DFT results

## BaAl2As2 [P63/mmc]
r²SCAN+rVV10 results
G: 39 GPa
Young's modulus E: 95.9 GPa

## Ni<sub>2</sub>O<sub>6</sub>SbSc [R3]
DFT-r2SCAN results
calculated smallest direct gap: 2.74 eV

## F<sub>10</sub>Mn<sub>3</sub>Pd<sub>2</sub> [P-42<sub>1</sub>m]
r²SCAN+U results
magnetic moment: 0.00 μ_B/atom

## L12 TiPt3 [Pm-3m]
DFT-r2SCAN results
ΔE<sub>f</sub>: -0.92 eV per atom

## MgO<sub>7</sub>Si<sub>2</sub>Sr<sub>2</sub> [P2<sub>1</sub>/c]
DFT-HSE06 results
average volume per atom: 13.7 Å^3/atom
expt.: MgO7Si2Sr2 (P-421m): volume 13.81 Å³/atom (293 K, diffraction)

## ZnMoO4 [P2/c]
r²SCAN+D4 results
ΔE<sub>f</sub>: -2.02 eV per atom
expt.: ZnMoO4 (P-1): formation enthalpy -1139.7 kJ/mol

## GeMg<sub>2</sub>Pt [P6<sub>3</sub>/mmc]
r²SCAN+rVV10 results
average volume per atom: 17.7 Å^3/atom

## FISn [P4/nmm]
DFT-r2SCAN results
magnetic moment: 0.00 μ_B/atom